{"formula": "LaTa5N4", "sg": "Pca21, orthorhombic", "xc": "DFT (r2SCAN)", "V/N [Å^3/atom]": 15}
{"formula": "SrWBS5", "sg": "C2/m", "xc": "DFT (r2SCAN)", "V/N [Å^3/atom]": 22}
{"formula": "Fe2Au5As3", "sg": "Fmmm, orthorhombic", "xc": "r2SCAN+rVV10", "V/N [Å^3/atom]": 18}
{"formula": "CdCoS2", "sg": "R3m, rhombohedral", "xc": "hybrid DFT (HSE06)", "V/N [Å^3/atom]": 22}
{"formula": "SrMg3In", "sg": "C2/m, monoclinic", "xc": "DFT (r2SCAN)", "V/N [Å^3/atom]": 28}
{"formula": "SnTeO4", "sg": "Pna21, orthorhombic", "xc": "r2SCAN+rVV10", "V/N [Å^3/atom]": 13}
{"formula": "GaBAs2", "sg": "I-42d", "xc": "r2SCAN+rVV10", "V/N [Å^3/atom]": 18}
{"formula": "Ba3Sr6La6Al6Re4O35", "sg": "Immm, orthorhombic", "xc": "hybrid DFT (HSE06)", "V/N [Å^3/atom]": 13}
{"formula": "La3MoO6", "sg": "C2/m", "xc": "DFT (r2SCAN)", "V/N [Å^3/atom]": 16}
{"formula": "TaReC", "sg": "P4/nmm, tetragonal", "xc": "DFT (r2SCAN)", "V/N [Å^3/atom]": 12}
{"formula": "Mn13Si11N24", "sg": "P-4, tetragonal", "xc": "DFT (r2SCAN)", "V/N [Å^3/atom]": 11}
{"formula": "Ni7O8", "sg": "C2/m", "xc": "r2SCAN+U", "V/N [Å^3/atom]": 9}
{"formula": "MnCoIr2", "sg": "I4/mmm, tetragonal", "xc": "DFT (r2SCAN)", "V/N [Å^3/atom]": 13}
{"formula": "FeTiAsSe2", "sg": "Pm, monoclinic", "xc": "r2SCAN+rVV10", "V/N [Å^3/atom]": 19}
{"formula": "MnS", "sg": "R-3m, rhombohedral", "xc": "r2SCAN+rVV10", "V/N [Å^3/atom]": 21, "experiment": "MnS (F-43m): volume = 21.95 Å³/atom (diffraction)"}
{"formula": "NbSbO5", "sg": "P-1, triclinic", "case": "spin-paired calculation", "xc": "r2SCAN+rVV10", "V/N [Å^3/atom]": 12}
{"formula": "HfFeSi3", "sg": "Pba2, orthorhombic", "xc": "DFT (r2SCAN)", "V/N [Å^3/atom]": 14}
{"formula": "KYSe2", "sg": "R-3m, rhombohedral", "xc": "r2SCAN+rVV10", "V/N [Å^3/atom]": 29}
{"formula": "Ta2VFe2CoSb3", "sg": "P3m1, trigonal", "xc": "DFT (r2SCAN)", "V/N [Å^3/atom]": 17}
{"formula": "NaPd2Al", "sg": "P4/mmm, tetragonal", "xc": "DFT (r2SCAN)", "V/N [Å^3/atom]": 16}
{"formula": "LiVN2", "sg": "Pmc21, orthorhombic", "case": "spin-paired calculation", "xc": "DFT (r2SCAN)", "V/N [Å^3/atom]": 10}
{"formula": "HgSc5Cr5F30", "sg": "I-4, tetragonal", "xc": "r2SCAN+U", "V/N [Å^3/atom]": 15}
{"formula": "Mo3S4", "sg": "R-3, rhombohedral", "xc": "DFT (r2SCAN)", "V/N [Å^3/atom]": 19, "experiment": "volume = 18.99 Å³/atom (diffraction)"}
{"formula": "NiIn2GeO6", "sg": "P-3c1", "xc": "r2SCAN+U", "V/N [Å^3/atom]": 13}
{"formula": "Cu4ZnO3", "sg": "Pmmm, orthorhombic", "xc": "DFT (r2SCAN)", "V/N [Å^3/atom]": 11}
{"formula": "Mo2O5", "sg": "C2/c, monoclinic", "xc": "r2SCAN+U", "V/N [Å^3/atom]": 15}
{"formula": "Cu2Co3O5", "sg": "P3m1, trigonal", "xc": "DFT (r2SCAN)", "V/N [Å^3/atom]": 10}
{"formula": "CoNiB", "sg": "Fmmm, orthorhombic", "xc": "DFT (r2SCAN)", "V/N [Å^3/atom]": 9}
{"formula": "LiCu3Mn5O12", "sg": "I212121, orthorhombic", "xc": "r2SCAN+U", "V/N [Å^3/atom]": 10}
{"formula": "TiGe3N5", "sg": "P3m1", "xc": "DFT (r2SCAN)", "V/N [Å^3/atom]": 11}
{"formula": "CuMgGe3N5", "sg": "Cc, monoclinic", "xc": "DFT (r2SCAN)", "V/N [Å^3/atom]": 11}
{"formula": "Fe2(O2)(P2O7)", "sg": "C2/c", "xc": "r2SCAN+U", "V/N [Å^3/atom]": 15}